At the HSE06 level, neutral interstitial Ga in InGa5P4As2 (C222) (cell size N_atoms = 24) shows a calculated widest gap near the Fermi level of 0.324 eV and a calculated gap between filled and empty levels of 0.000 eV. According to HSE06, a neutral Ge vacancy in Si4C3Ge (Pmc21) (32-atom cell) has a calculated widest gap near the Fermi level of 0.824 eV and a calculated gap between filled and empty levels of 0.000 eV. As measured, MgZn2O3 (alloy, P63mc) has a band gap of 3.99 eV (film, optical transmission). At the PBEsol level, MgZn2O3 (I-4m2) shows a calculated widest gap near the Fermi level of 1.373 eV and a calculated gap between filled and empty levels of 1.373 eV. At the PBEsol level, a neutral Se vacancy (site 4 of 6) in Hg4SiSe6 (Cc) (44-atom cell) shows a calculated widest gap near the Fermi level of 0.351 eV and a calculated gap between filled and empty levels of 0.351 eV. In experiments on MgO2 (Pa-3), the optical gap is 4.41 eV (nanostructure, UV-Vis absorption). According to PBE0, Ru substituting for Mg in MgO2 (Pa-3) (1 in 8) has a calculated widest gap near the Fermi level of 3.186 eV, a calculated gap between filled and empty levels of 3.186 eV, a net spin moment of the cell of 2 μB and a largest spin moment on one atom of 0.905 μB. At the r2SCAN level, CsO3Cl (R3m) shows a calculated widest gap near the Fermi level of 5.852 eV and a calculated gap between filled and empty levels of 5.852 eV. At the r2SCAN level, a neutral Al vacancy (site 2 of 3) in InAl5P6 (C222) (24-atom cell) (remark: doubtful: the cell, or its vacuum, may be too small for this result) shows a calculated widest gap near the Fermi level of 1.433 eV. According to r2SCAN, an Al substitutional on Zn (site 4 of 7) in CdZn7S8 (Pm) (substitution level 1/14) has a calculated widest gap near the Fermi level of 2.372 eV and a calculated gap between filled and empty levels of 0.000 eV. At the HSE06 level, a Sb substitutional on Te (site 1 of 4) in Cd4ZnSTe4 (R3m) (substitution level 1/16) (remark: doubtful) shows a calculated widest gap near the Fermi level of 0.776 eV. According to HSE06, a Zn substitutional on Li in LiNbO2 (P63/mmc) (substitution level 1/8) has a calculated widest gap near the Fermi level of 2.006 eV and a calculated gap between filled and empty levels of 0.000 eV. According to HSE06, a Sn substitutional on Sb in a sheet of BiSbSeTe2 (substitution level 1/7) (remark: doubtful) has a calculated widest gap near the Fermi level of 0.444 eV and a calculated gap between filled and empty levels of 0.444 eV. According to r2SCAN, a Ge substitutional on Ga in Ga2TaSbO8 (Cmmm) (substitution level 1/8) (remark: doubtful: the moment doesn't fit the electron count, so bands are partly filled on this k-mesh) has a calculated widest gap near the Fermi level of 2.172 eV and a calculated gap between filled and empty levels of 0.000 eV. At the HSE06+D3(BJ) level, In4Ga2Te3Se3 (Cm) shows a calculated widest gap near the Fermi level of 0.891 eV and a calculated gap between filled and empty levels of 0.891 eV. In the lab, Ga2PAs (alloy, F-43m) shows a band gap of 2.0 eV (300 K). At the r2SCAN level, Ga2PAs (Pm) shows a calculated widest gap near the Fermi level of 1.476 eV and a calculated gap between filled and empty levels of 1.476 eV. Experiment gives undoped HgS (cinnabar (alpha), P3121) a band gap of 2.1 eV (direct). According to EV93, Ga substituting for Hg in cinnabar (HgS) (P3221) (1 in 12) has a calculated widest gap near the Fermi level of 0.456 eV and a calculated gap between filled and empty levels of 0.000 eV. According to HSE03, BiTeO4 (C2) has a calculated widest gap near the Fermi level of 3.262 eV and a calculated gap between filled and empty levels of 3.262 eV. According to DD-r2SCANH, neutral As on the Cu site in K4Cu2AsSb (Amm2) (cell size N_atoms = 32) has a calculated widest gap near the Fermi level of 1.444 eV and a calculated gap between filled and empty levels of 1.444 eV. In the lab, AgAlO2 (Pna21) shows a band gap of 2.83 eV. At the mBJ level, 2H-AgAlO2 shows a calculated widest gap near the Fermi level of 2.283 eV and a calculated gap between filled and empty levels of 2.283 eV. Measurements on undoped BeS (F-43m) find a band gap of 5.5 eV. According to DD-r2SCANH, a Bi substitutional on Be in zinc-blende BeS (Bi doping level: 3.7%) has a calculated widest gap near the Fermi level of 2.307 eV and a calculated gap between filled and empty levels of 0.000 eV. At the LDA level, a neutral Pb vacancy (site 5 of 5) in Pb5CdSe3Te3 (Pmm2) (cell size N_atoms = 24) shows a calculated widest gap near the Fermi level of 0.441 eV and a calculated gap between filled and empty levels of 0.000 eV. Experimentally, undoped MgGeO3 (Pbca) has an optical gap of 5.68 eV (polycrystal, 295 K, diffuse reflectance). At the PBEsol level, Mo substituting for Ge in clinopyroxene MgGeO3 (C2/c) (1 in 8) shows a calculated widest gap near the Fermi level of 2.204 eV and a calculated gap between filled and empty levels of 0.000 eV. According to TPSSh, a Cl substitutional on O (next to 3 Co and 1 Cu) in Cu2CoCrO4 (C2/m) (substitution level 1/16) has a calculated widest gap near the Fermi level of 0.892 eV and a calculated gap between filled and empty levels of 0.000 eV. At the DD-RSH-CAM level, Li substituting for K in KAcCl4 (P4/mmm) (1 in 4) shows a calculated widest gap near the Fermi level of 7.757 eV and a calculated gap between filled and empty levels of 7.757 eV. According to r2SCAN, a Cd substitutional on Sb (site 1 of 2) in GeSb2Te4 (R3m) (substitution level 1/8) has a calculated widest gap near the Fermi level of 0.317 eV and a calculated gap between filled and empty levels of 0.000 eV. According to evGW0@r2SCAN, a Sc substitutional on In in tetragonal Rb2KInF6 (substitution level 1/4) has a calculated widest gap near the Fermi level of 9.986 eV and a calculated gap between filled and empty levels of 9.986 eV. At the HSE06 level, neutral Sb on the Sc site in ScZn2SbO6 (R3) (cell size N_atoms = 40) shows a calculated widest gap near the Fermi level of 2.723 eV and a calculated gap between filled and empty levels of 2.723 eV. At the HISS level, a neutral Se vacancy (site 8 of 8) in Cd5Zn3Se8 (Cm) (32-atom cell) shows a calculated widest gap near the Fermi level of 1.974 eV and a calculated gap between filled and empty levels of 1.974 eV. At the GAM level, PbZrO3 (Imma) shows a calculated widest gap near the Fermi level of 2.320 eV and a calculated gap between filled and empty levels of 2.320 eV. According to GW (G₀W₀@r2SCAN), a S substitutional on Br (next to 2 In and 4 K) in K4InBr5 (I4/m) (substitution level 1/20) has a calculated widest gap near the Fermi level of 2.288 eV and a calculated gap between filled and empty levels of 1.758 eV. According to DD-RSH-CAM+SOC, neutral In on the Ga site (site 2 of 7) in InGa7As8 (Pm) (cell size N_atoms = 32) has a calculated widest gap near the Fermi level of 1.044 eV and a calculated gap between filled and empty levels of 1.044 eV. At the LDA level, neutral Pb on the Te site (site 3 of 3) in Pb3Zn2S2Te3 (Cm) (cell size N_atoms = 30) shows a calculated widest gap near the Fermi level of 0.357 eV and a calculated gap between filled and empty levels of 0.357 eV. Measurements on In5P2As3 (alloy, F-43m) find a band gap of 0.79 eV (film, 77 K, photoluminescence). According to SCAN+rVV10, neutral P on the In site (site 2 of 5) in In5P2As3 (Cm) (cell size N_atoms = 30) (remark: doubtful) has a calculated widest gap near the Fermi level of 0.480 eV and a calculated gap between filled and empty levels of 0.480 eV.